Simulation summary

| Crystal | Symmetry | Theory | Remark | Heat of formation [eV/atom] | measured |
|---|---|---|---|---|---|
| AlAuTi | F4̄3m, No. 216 | r2SCAN meta-GGA | - | -0.5 | - |
| PbMg₂Se₄ | I4̄2m, No. 121 | DFT (PBEsol) | - | -0.7 | - |
| Mn2SnSe4 | P2/m | r2SCAN meta-GGA | - | -0.7 | - |
| FeSi | Pm-3m | rSCAN | - | -0.2 | FeSi (P213): formation enthalpy = -19 kcal/mol, or -0.412 eV/atom (298 K) |
| SnOsBe | I4mm, No. 107 | r2SCAN meta-GGA | - | 0.0 | - |
| SrCa2Ga3 | P4/mmm | HSE06 hybrid DFT | - | -0.4 | - |
| Zn₂CaSrCl₈ | I4̄, No. 82 | optB88-vdW | - | -2.1 | - |
| TlK₂RbBr₄ | P2/m, No. 10 | r2SCAN meta-GGA | - | -1.8 | - |
| PtCu3 | Pm-3m | r²SCAN+rVV10 | - | -0.2 | formation enthalpy = -43.2 kJ/mol |
| AgPd5Al4 | P4/mmm | HSE06 hybrid DFT | doubtful: it includes the strain energy of another functional's geometry | -0.9 | - |
| Cs2PbZnF6 | Fm-3m | DFT-LDA | - | -2.7 | - |
| GaLa₂Se | R3̄m, No. 166 | HSE06 hybrid DFT | - | -1.4 | - |